According to BEEF-vdW, ordered MgSe0.75Te0.25 in R3m, no. 160 (remark: without LO-TO splitting) has a highest optical phonon frequency at Γ of 319 cm-1.

According to PBEsol, rhombohedral perovskite LaGaO3 ((0001) biaxial strain, ε∥ = +3.6%, ε⊥ = 0) has a strain energy of 38.54 meV per atom and a half-trace of the in-plane stress tensor (compression negative) of 13.56 GPa.

At the r2SCAN level, Al2 Ga1 N3 in P4/nmm, no. 129 (under biaxial strain of -1.2% in the (110) plane) shows a calculated bandgap energy of 3.0 eV. Experimentally, Al2 Ga1 N3 (alloy, P63mc) has a band gap of 4.87 eV (film, optical transmittance and reflectance).

According to LDA, Ni2 Si1 in Pmmn, no. 59 has a calculated bandgap energy of 0.0 eV. In the lab, Ni2 Si1 (Pnma) shows a band gap of 0 eV (metallic, no gap).

At the r2SCAN level, I4 In1 K2 Na1 in P2/m, no. 10 shows a lowest optical phonon frequency at Γ (imaginary shown as negative) of 28.03 cm-1, an average high-frequency dielectric constant of 3.471 and a polarization-averaged long-wavelength refractive index of 1.863.

At the PBEsol level, C2 Sn1 Zr1 in P3m1, no. 156 shows an ε(0) of 20.

At the vdW-DF2 level, Ba3 S6 Y2 in I4/mmm, no. 139 shows a mean atomic volume of 32 Å3/atom.

At the WC level, N2 O1 Ta1 Y1 in Ima2, no. 46 shows a conduction-band effective mass of 0.46 m_e.

According to HSE06, Ba2 O6 Sn1 Zr1 in I4/m, no. 87 has a calculated bandgap energy of 5.9 eV. As measured, BaZr0.5Sn0.5O3 (alloy, Pm-3m) has a band gap of 4.2 eV (UV-vis diffuse reflectance at room temperature).

According to PBEsol, Ba2TeO in P4/mmm (remark: doubtful: the cell and its end members may not have kept one structure) has a mixing energy relative to BaO and BaTe in the Fm-3m structure of 532.7 meV per atom.

At the HISS level, ordered Mg0.25Zn0.75S0.5Te0.5 in C2, no. 5 (uniaxial [100] strain of +1.6%) shows a mean atomic volume of 25 Å3/atom.

At the HSE06 level, Cd2 Mg3 O6 Zn1 in P1, no. 1 shows a calculated bandgap energy of 2.8 eV.